First-principles data

- In3Ga2Al2Sb7 in Cm, neutral In vacancy (site 2 of 3), 42-atom cell, from the pure elements: PBEsol+D3(BJ) (remark: doubtful: it includes the strain energy of another functional's geometry) formation energy 2.3 eV
- Sr2Rh5Sb4 in Fmmm, Bi substituting for Sb, 1 in 12: r2SCAN+SOC density of states within about 0.4 eV of the Fermi level 0.518 states/eV per atom
- S3Ta2 in P2_1/m, monoclinic: DFT (r2SCAN) formation energy -1.2 eV/atom
- CuGa2AsSe2 in Cmc21, (010) surface, 6.8 Å film: hybrid DFT (HSE06) surface energy 0.2 J/m2
- CdHgTe2 in I-42d, tetragonal, (110) face, 11.5 Å thick layer: BLYP ionization potential 4.8 eV
- Al3Sc5 in I4/mmm, tetragonal, (100) face, 8.7 Å thick layer: hybrid DFT (HSE06) calculated band gap 0.0 eV
- InN2Sc3 in P6_3/mmc, hexagonal, As at the N position (AsN), 1 out of 12: DFT (r2SCAN) substitution energy 3.2 eV
- AgNi3SbSn2 in Cm, monoclinic, (010) face, 8.2 Å thick layer: hybrid DFT (HSE06) density of states within about 0.2 eV of the Fermi level 0.503 states/eV per atom
- Al5PSb4 in I-4, (100) surface, 14.2 Å film: hybrid DFT (HSE06) calculated smallest direct gap 0.747 eV
- MoW6 in C2/m, monoclinic, (110) face, 8.7 Å thick layer: DFT (PBEsol) density of states within about 0.2 eV of the Fermi level 0.792 states/eV per atom
- rock-salt strontium sulfide, (001) face, 14.9 Å thick layer: AM05 calculated band gap 2.5 eV [measured: bulk SrS (Fm-3m): band gap = 4.1 eV]
- YCu2As2 in P-3m1, (11-20) surface, 4.0 Å film: DFT (PBEsol) surface energy 0.9 J/m2
- In2Ga2AlAs5 in I-4m2, (100) surface, 6.2 Å film: DFT (LDA) ionization potential 5.1 eV
- PbPt6Sn in P4/mmm, tetragonal: vdW-DF2 volume 19 Å³/atom
- LaOS in Cmce, orthorhombic, (110) face, 10.7 Å thick layer: PBEsol+D3(BJ) electron affinity 1.7 eV
- CGe2Si2 in Imm2, orthorhombic: OFR2 (remark: doubtful: it includes the strain energy of another functional's geometry) formation energy 0.4 eV/atom
- CdPbRb4SnZn in Cm, monoclinic: DFT (r2SCAN) shear modulus (Hill average) 6.49 GPa, Young's modulus (Hill average) 16.77 GPa, highest zone-centre vibration of the computed cell 208.1 cm⁻¹, energy of mixing from Rb4Zn2PbSn and Rb4Cd2PbSn in the Amm2 structure 2.186 meV/atom, Poisson's ratio (Hill average) 0.293, longitudinal speed of sound in a polycrystal 2.277 km/s
- CaMnF6 in Fm-3m, (001) surface, 12.1 Å film: PBEsol+U magnetic moment 0.4 μB/atom
- Cu2MgS4Sb in I-42m, tetragonal, neutral Mg vacancy (VMg), supercell of 32 atoms: hybrid DFT (HSE06) density of states within about 0.4 eV of the Fermi level 0.159 states/eV per atom
- Ga3AlP2Sb2 in R3m, (11-20) surface, 8.2 Å film: hybrid DFT (HSE06) (remark: doubtful: it includes the strain energy of another functional's geometry) surface energy 0.5 J/m2
- Hg2Zn3SeTe4 in R3m, (11-20) surface, 6.5 Å film: PET-MAD-S 1.6 (machine-learned potential) surface energy 0.3 J/m2
- GaPb7Sn in P312, trigonal: DFT (r2SCAN) density 10.20 g/cm³, mean distance to the nearest neighbour 3.377 Å, lattice constant a 6.050 Å, lattice constant c 8.417 Å, mean distance from Sn to its 12 nearest neighbours 3.439 Å, mean distance from Ga to its 12 nearest neighbours 3.432 Å
- HfIn2MgO6 in R3, rhombohedral, neutral H in an interstitial position (H_i), supercell of 40 atoms: LAK calculated widest gap near the Fermi level 3.295 eV, calculated gap between filled and empty levels 0.000 eV
- Mg4PdAl in I422, (100) surface, 16.8 Å film: MS-B86bl surface energy 0.9 J/m2